Simulation summary

monoclinic MgSb<sub>2</sub>O<sub>6</sub> [C2/m] by SevenNet-l3i5 (machine-learned potential) => ΔH<sub>f</sub> -1.58 eV atom⁻¹ [measured: MgSb2O6 (bystromite (tetragonal), P42/mnm): formation enthalpy = -1743 kJ/mol (powder, 298.15 K, high-temperature oxide melt solution calorimetry)]
AgZn2InSe4 [I-42m] by r2SCAN+rVV10 => ΔH<sub>f</sub> -0.65 eV atom⁻¹
orthorhombic BaCd<sub>3</sub>Te<sub>4</sub> (barium cadmium telluride) [Cmmm] by PET-MAD-S 1.6 (machine-learned potential) => ΔH<sub>f</sub> -0.79 eV atom⁻¹
BaSi2 [P4332] by DFT (LDA) => ΔH<sub>f</sub> -0.43 eV atom⁻¹ [measured: BaSi2 (Pnma): formation enthalpy = -36.6 kcal/mol, or -0.529 eV/atom (298 K)]
Ge4CuSSe4 [R3m] by DFT-HSE06 => ΔH<sub>f</sub> -0.16 eV atom⁻¹
SSe$_{2}$Sn$_{2}$Te [Cm] by rVV10 => ΔH<sub>f</sub> -0.19 eV atom⁻¹
orthorhombic HfW<sub>2</sub>N<sub>2</sub> (hafnium tungsten nitride) [Immm] by DFT-r2SCAN => ΔH<sub>f</sub> -0.61 eV atom⁻¹
CaZrP2O8 [P-3m1] by DFT-r2SCAN => ΔH<sub>f</sub> -2.99 eV atom⁻¹
trigonal MgHgSeTe [P3m1] by DFT-HSE06 => ΔH<sub>f</sub> -0.73 eV atom⁻¹
tetragonal AgAlSnTe<sub>4</sub> (silver aluminum tin telluride) [I-4] by MACE-MPA-0 (machine-learned potential) => ΔH<sub>f</sub> -0.30 eV atom⁻¹
trigonal Sc<sub>2</sub>O (scandium oxide) [P-3m1] by DFT-HSE06 (remark: doubtful: it includes the strain energy of another functional's geometry) => ΔH<sub>f</sub> -1.99 eV atom⁻¹
monoclinic Hf<sub>3</sub>ZrGeSi [C2] by rev-vdW-DF2 => ΔH<sub>f</sub> -0.75 eV atom⁻¹
tetragonal Cs<sub>2</sub>AlH<sub>5</sub> (cesium aluminum hydride) [P4/mmm] by DFT-PBEsol => ΔH<sub>f</sub> -0.28 eV atom⁻¹
tetragonal intermetallic Sr<sub>3</sub>CaLi<sub>2</sub> [P4/mmm] by SevenNet-0 (machine-learned potential) => ΔH<sub>f</sub> 0.02 eV atom⁻¹
rhombohedral GeSbSe<sub>3</sub> [R-3] by rVV10 => ΔH<sub>f</sub> -0.24 eV atom⁻¹
orthorhombic intermetallic CdLa<sub>2</sub> [Cmcm] by DFT-PBEsol => ΔH<sub>f</sub> -0.20 eV atom⁻¹
Cd2Al [P-62m] by rev-vdW-DF2 => ΔH<sub>f</sub> 0.13 eV atom⁻¹
tetragonal intermetallic YAu<sub>2</sub>In<sub>2</sub> [I4/mmm] by DFT-r2SCAN => ΔH<sub>f</sub> -0.59 eV atom⁻¹
hexagonal Ti<sub>3</sub>N (titanium nitride) [P6<sub>3</sub>22] by DFT-PBEsol => ΔH<sub>f</sub> -1.08 eV atom⁻¹
orthorhombic Zr<sub>2</sub>NbSb (zirconium niobium antimonide) [Ama2] by DFT-PBEsol => ΔH<sub>f</sub> -0.39 eV atom⁻¹
Mg3IrAu2 [P4/mmm] by BEEF-vdW => ΔH<sub>f</sub> -0.50 eV atom⁻¹
monoclinic Na<sub>3</sub>TaSeS<sub>3</sub> [Cm] by SevenNet-0 (machine-learned potential) => ΔH<sub>f</sub> -1.09 eV atom⁻¹
tetragonal CaCo<sub>2</sub>Ge<sub>2</sub> (calcium cobalt germanide) [I4/mmm] by DFT-r2SCAN => ΔH<sub>f</sub> -0.41 eV atom⁻¹
hexagonal WNbGe<sub>2</sub> (tungsten niobium germanide) [P-6m2] by optB88-vdW => ΔH<sub>f</sub> 0.08 eV atom⁻¹
tetragonal Na<sub>2</sub>TaSBr<sub>5</sub> [I4mm] by DFT-PBEsol => ΔH<sub>f</sub> -1.21 eV atom⁻¹
tetragonal MnFeNi<sub>4</sub>Cu<sub>2</sub>N<sub>2</sub> [I4/mmm] by DFT-r2SCAN (remark: not the ground state) => ΔH<sub>f</sub> -0.10 eV atom⁻¹
tetragonal intermetallic RuPt [I4<sub>1</sub>/amd] by PET-OMat-S (machine-learned potential) => ΔH<sub>f</sub> 0.01 eV atom⁻¹
zinc-blende GaP [F-43m] by DFT-HSE06 (remark: doubtful: it includes the strain energy of another functional's geometry) => ΔH<sub>f</sub> -0.51 eV atom⁻¹ [measured: formation enthalpy = -102 kJ/mol (cubic)]
tetragonal intermetallic TiNiAg [I4mm] by DFT-PBEsol => ΔH<sub>f</sub> -0.21 eV atom⁻¹
La3LuO6 [P3m1] by DFT-HSE06 => ΔH<sub>f</sub> -3.50 eV atom⁻¹
BaMgS2O8 [R-3] by DFT-HSE06 (remark: doubtful: it includes the strain energy of another functional's geometry) => ΔH<sub>f</sub> -2.18 eV atom⁻¹
monoclinic GaAlS<sub>3</sub> (gallium aluminum sulfide) [Cc] by DFT-r2SCAN => ΔH<sub>f</sub> -1.05 eV atom⁻¹